DFT results

* rutile zinc fluoride in P42/mnm, no. 136: PET-OMAD-S (machine-learned potential) cell volume per atom 11.6 Å^3/atom [lab value: volume = 11.55 Å³/atom (diffraction)]
* fluorite TiO2 in Fm-3m: MS2 cell volume per atom 9.2 Å^3/atom [lab value: TiO2 (P42/mnm): volume = 10.41 Å³/atom (diffraction)]